orthorhombic K2MnTe2 (Ibam, No. 72) by r²SCAN → formation energy from the elements -1.10 eV/atom
rhombohedral TiNb4Mo3 (R-3m, No. 166) by GGA-PBEsol → formation energy from the elements -0.09 eV/atom
RuGa2 (Fddd) by r²SCAN → formation energy from the elements -0.44 eV/atom; vs experimental value: formation enthalpy = -123 kJ/mol (give or take 0.017, by direct synthesis calorimetry)
monoclinic Sr4Cu2O7 (P21/c, No. 14) by r2SCAN+U → formation energy from the elements -2.22 eV/atom